Calculated properties

[r2SCAN+D4] zinc-blende BeSe [F-43m]: average volume per atom = 17.0 Å³ per atom
[DFT-r2SCAN] PbSe6Sn5 [C2/m], under +3.6% shear between [001] and [010]: E_strain = 3.560 meV atom⁻¹, shear stress τ = 1.151 GPa
[WC] CdInAsS [R3m], -1.5% uniaxial strain along [0001] (remark: doubtful: the gap is so narrow that the bands may be crossed or inverted): calculated bandgap energy = 0.07 eV
[DD-RSH-CAM] gallium monosulfide (GaS) [R-3m], under +0.75% shear between [11-20] and [0001]: calculated smallest direct gap = 3.102 eV [observed: GaS (3-layer polytype, R-3m): band gap = 2.55 eV (film, room-temperature photoluminescence)]